{"formula": "alpha-WO3", "sg": "P4/ncc", "case": "-3% biaxial strain in the (100) plane", "xc": "PBE", "remark": "doubtful", "direction-averaged hole mass mh (harmonic mean) [m_e]": 1.823}
{"formula": "GaIn3Te4", "sg": "I422", "case": "+1.5% biaxial strain in the (001) plane", "xc": "PBEsol", "remark": "doubtful: the gap is so narrow that the bands may be crossed or inverted", "calculated smallest valence-to-conduction band gap at the same k-point [eV]": 0.136}
{"formula": "GeNb2O6", "sg": "R3", "xc": "MACE-MPA-0 (machine-learned potential)", "remark": "without LO-TO splitting", "highest optical phonon frequency at Γ [cm⁻¹]": 902}
{"formula": "MgCd3Se4", "sg": "Amm2", "case": "+3% uniaxial strain along [100]", "xc": "PBE", "direction-averaged hole mass mh (harmonic mean) [m_e]": 0.240, "energy difference ΔE with respect to the unstrained lattice [meV per atom]": 3.354, "σ (uniaxial, tension positive) [GPa]": 1.250}
{"formula": "Al3CuNiCo", "sg": "Cmcm", "xc": "r2SCAN", "volume per atom [Å³/atom]": 12}
{"formula": "Mo3WSeTe7", "case": "2D form", "xc": "PBE+D3(BJ)", "density of states within about 0.2 eV of the Fermi energy [states/eV per atom]": 0.281}
{"formula": "InAl3La2", "sg": "Pmm2", "case": "+2% biaxial strain in the (001) plane, other dimensions held", "xc": "PBE", "density of states within about 0.2 eV of the Fermi energy [states/eV per atom]": 0.544}
{"formula": "Ge9Si", "sg": "R3m", "xc": "Tersoff (force field)", "elastic stiffness constant C44 [GPa]": 53.13, "polycrystalline Poisson's ratio ν (Hill average)": 0.202, "Vickers hardness (empirical model) [GPa]": 8.729, "longitudinal sound velocity vl (polycrystalline) [km/s]": 5.529, "transverse sound velocity vt of the polycrystalline aggregate [km/s]": 3.378, "Debye temperature (elastic) [K]": 394.3}
{"formula": "TaNb3C3Si", "sg": "P3m1", "case": "on the lattice of Nb3VC3Si", "xc": "LDA", "density of states within about 0.4 eV of the Fermi energy [states/eV per atom]": 0.421}
{"formula": "SnGe3Se4", "sg": "Pm", "xc": "LDA", "volume per atom [Å³/atom]": 23}
{"formula": "CuGaInO4", "sg": "R3m", "xc": "SCAN", "calculated band-gap energy [eV]": 0.0}
{"formula": "GaCo3N", "sg": "Pm-3m", "xc": "RPBE", "volume per atom [Å³/atom]": 11}
{"formula": "Mn2SeTe", "case": "2D form", "xc": "PBEsol", "remark": "doubtful", "work function φ [eV]": 4.6}
{"formula": "VTi2MoO8", "sg": "Cmm2", "xc": "PBE", "net magnetic moment μ [μB per atom]": 0.2}
{"formula": "AlInYN3", "sg": "Imm2", "xc": "PBEsol", "direction-averaged hole mass mh (harmonic mean) [m_e]": 0.456}
{"formula": "Sn2CGe", "sg": "Cm", "xc": "SevenNet-l3i5 (machine-learned potential)", "wavenumber of the lowest-lying optical phonon at the Brillouin zone centre (negative if imaginary) [cm⁻¹]": 48.18}
{"formula": "Ta2W2C3N", "sg": "Fmm2", "xc": "MACE-MPA-0 (machine-learned potential)", "wavenumber of the lowest-lying optical phonon at the Brillouin zone centre (negative if imaginary) [cm⁻¹]": 116.8}
{"formula": "ZnMnO2", "sg": "P3m1", "case": "+3% biaxial strain in the (0001) plane, other dimensions held", "xc": "PBEsol", "net magnetic moment μ [μB per atom]": 1.2}
{"formula": "Al3Ga3In2N8", "sg": "Pm", "xc": "mBJ", "direction-averaged hole mass mh (harmonic mean) [m_e]": 0.826}
{"formula": "L12 TiAl3", "sg": "Pm-3m", "xc": "EAM (force field)", "volume per atom [Å³/atom]": 17}
{"formula": "PdPtTi2Si4", "sg": "Pm", "xc": "WC", "heat of formation [eV/atom]": -0.5}
{"formula": "klockmannite CuSe", "sg": "P63/mmc", "case": "+3% biaxial strain in the (0001) plane, other dimensions held", "xc": "PBE", "density of states within about 0.4 eV of the Fermi energy [states/eV per atom]": 0.424, "energy difference ΔE with respect to the unstrained lattice [meV per atom]": 19.15, "average in-plane stress (tensile positive) [GPa]": 4.687}
{"formula": "MoGeSi", "sg": "Cm", "xc": "MACE-MPA-0 (machine-learned potential)", "remark": "without LO-TO splitting", "highest optical phonon frequency at Γ [cm⁻¹]": 363}
{"formula": "VTlCGe", "sg": "R3m", "xc": "PET-OMat-S (machine-learned potential)", "elastic stiffness constant C44 [GPa]": 8.21, "polycrystalline Poisson's ratio ν (Hill average)": 0.449, "longitudinal sound velocity vl (polycrystalline) [km/s]": 2.771, "transverse sound velocity vt of the polycrystalline aggregate [km/s]": 0.842, "Debye temperature (elastic) [K]": 103.3}
{"formula": "LuSiGeNbO8", "sg": "I-4m2", "case": "at 8 GPa", "xc": "PET-OMAD-S (machine-learned potential)", "volume per atom [Å³/atom]": 11}
{"formula": "AlPtRhFe", "sg": "Pmmm", "case": "+3% uniaxial strain along [010]", "xc": "PBEsol", "volume per atom [Å³/atom]": 14}
{"formula": "beta-Ti3Au", "sg": "Pm-3n", "case": "+1% biaxial strain in the (001) plane", "xc": "PBEsol", "density of states within about 0.2 eV of the Fermi energy [states/eV per atom]": 0.967, "energy difference ΔE with respect to the unstrained lattice [meV per atom]": 2.653, "average in-plane stress (tensile positive) [GPa]": 2.978}
{"formula": "wurtzite InP", "sg": "P63mc", "xc": "PBE+D4", "elastic stiffness constant C13 [GPa]": 35.51, "elastic stiffness constant C33 [GPa]": 127.8, "elastic stiffness constant C44 [GPa]": 25.43, "polycrystalline Poisson's ratio ν (Hill average)": 0.295, "Vickers hardness (empirical model) [GPa]": 4.650, "longitudinal sound velocity vl (polycrystalline) [km/s]": 4.751, "experimental value": "InP (F-43m): Poisson's ratio 0.292 (isotropic average of measured elastic constants), Knoop hardness 5.4 GPa, longitudinal speed of sound 4.99 km/s"}
{"formula": "PtAlPb", "sg": "Imma", "xc": "PET-OMAD-S (machine-learned potential)", "heat of formation [eV/atom]": -0.3}
{"formula": "SnO2", "sg": "P6222", "xc": "PBEsol", "volume per atom [Å³/atom]": 23, "experimental value": "SnO2 (P42/mnm): volume 11.91 Å³/atom (diffraction)"}
{"formula": "wurtzite CuCl", "xc": "PBEsol", "electron band mass [m_e]": 0.21, "experimental value": "CuCl (cubic (Td), F-43m): electron mass 0.4 m_e (single crystal)"}
{"formula": "FeScO3", "sg": "R3c", "xc": "PBEsol", "density of states within about 0.2 eV of the Fermi energy [states/eV per atom]": 0.608, "maximum atom-resolved spin moment [Bohr magnetons]": 0.910, "experimental value": "ordered moment 3.71 μB (for Fe, roughly, at 5 K)"}